Simulation summary

CdHgZn4S2Te4 (space group C222) by DFT-HSE06 -> atomic volume 28 A^3/atom
LiKSSe4 (space group I-4) by DFT-PBEsol -> atomic volume 29 A^3/atom
TaTiMo3 (space group I4mm, no. 107) by DFT-HSE06 -> D(E) averaged from about 0.2 eV below to about 0.2 eV above E_F 0.786 states/eV per atom
Pb2Sn3HgTe6 (space group Cm, no. 8) by DFT-r2SCAN -> mass per unit volume 7.402 g/cm3, ⟨d_NN⟩ 3.144 angstrom, lattice constant a 19.78 angstrom, lattice parameter b 4.520 angstrom, lattice constant c 8.936 angstrom, conventional unit-cell parameter β 102.7 °
r-BN (space group R3m), +2% uniaxial strain along [11-20] by DD-RSH-CAM -> theoretical VBM–CBM gap 6.3 eV [experimental value: unstrained BN (3-layer polytype, R3m): optical gap = 5.95 eV (8 K, micro-photoluminescence)]
NaMgAs (space group F-43m, no. 216) by rSCAN -> theoretical E_g (direct) 1.476 eV
SnB2O3F2 (space group P31m, no. 157) by r2SCAN+rVV10 -> min. optical phonon freq. at Γ (imag. as negative) 127.0 cm^-1
BeZnSe2 (space group R3m, no. 160), uniaxially strained by +3% along [0001] by GLLB-SC -> theoretical E_g (direct) 3.300 eV